DFT results

Within rVV10, SnTlBr$_{3}$ (R$\bar{3}$) is found to have a mean atomic volume of 38.2 Å^3/atom.
Hf$_{3}$S$_{2}$Se$_{3}$Te (P3m1) (-1.6% biaxial strain in the (0001) plane) was studied in HSE06+D3(BJ), where its mean atomic volume equals 23.0 Å^3/atom.
Within r2SCAN, dreyerite (bismuth vanadate) (+0.8% uniaxial strain along [100]) is found to have a mean atomic volume of 14.4 Å^3/atom. As measured, unstrained BiVO4 (I41/amd) has a volume of 14.63 Å³/atom (diffraction).
Within PBEsol, InAlPAs (Pmm2) (+3% biaxial strain in the (001) plane) is found to have a mean atomic volume of 24.6 Å^3/atom.
Within HSE03, NiCuCo$_{2}$Zr$_{8}$ (P422) is found to have a mean atomic volume of 18.4 Å^3/atom.
AlGa$_{2}$InO$_{6}$ (R$\bar{3}$) (+0.75% biaxial strain in the (0001) plane) was studied in MACE-MPA-0 (machine-learned potential), where its mean atomic volume equals 10.9 Å^3/atom.
Rb2Ga2SiGe (P-6m2) (+1% biaxial strain in the (0001) plane) was studied in BEEF-vdW, where its mean atomic volume equals 32.0 Å^3/atom.
GaZnYMg (F$\bar{4}$3m) was studied in r2SCAN, where its mean atomic volume equals 20.0 Å^3/atom.
VTaCu$_{6}$Te$_{8}$ (P$\bar{4}$m2) was studied in PBEsol, where its mean atomic volume equals 24.7 Å^3/atom.
FeGe2 (I4/mcm) (-1.6% uniaxial strain along [001]) was studied in r2SCAN, where its mean atomic volume equals 14.2 Å^3/atom.
Within PET-OMAD-S (machine-learned potential), BaPdSi2 (R-3m) is found to have a mean atomic volume of 21.8 Å^3/atom.
Within rev-vdW-DF2, WSTe (R3m) (at 1 GPa) is found to have a mean atomic volume of 21.0 Å^3/atom.
Within r2SCAN, Mo3Rh (Fm-3m) is found to have a mean atomic volume of 15.3 Å^3/atom.
Within optB88-vdW, tetragonal potassium niobate (-4.5% uniaxial strain along [001]) is found to have a mean atomic volume of 12.7 Å^3/atom. In experiments on unstrained KNbO3 (P4mm), the volume is 12.98 Å³/atom (diffraction).
Zr4Te3S (Pm) was studied in MACE-MPA-0 (machine-learned potential), where its mean atomic volume equals 23.1 Å^3/atom.
Within PET-OMAD-S (machine-learned potential), ZnLiLa$_{2}$Si$_{2}$ (P$\bar{6}$m2) is found to have a mean atomic volume of 21.5 Å^3/atom.